DFT results

We ran PBEsol+DMFT on W2VS6 (Cm, #8) (in the unit cell of TaW2S6) and found that its calculated band gap Eg is 0.00 eV.
In experiments on unstrained SnCaN2 (R-3m), the band gap is 2.3 eV (UV-vis diffuse reflectance). We ran DFT-HSE06 on SnCaN2 (P4/nmm, #129) (in the unit cell of CaZrN2) and found that its calculated minimum vertical band gap is 2.186 eV and its median optical transition energy is 7.134 eV.
When Ge7Si (Cm) (+1.5% uniaxial strain along [100]) is calculated with DFT (LDA), the cell volume per atom is 22.4 Å³/atom.
We ran DFT-PBEsol on V7Nb6 (R-3m, #166) and found that its cell volume per atom is 15.3 Å³/atom.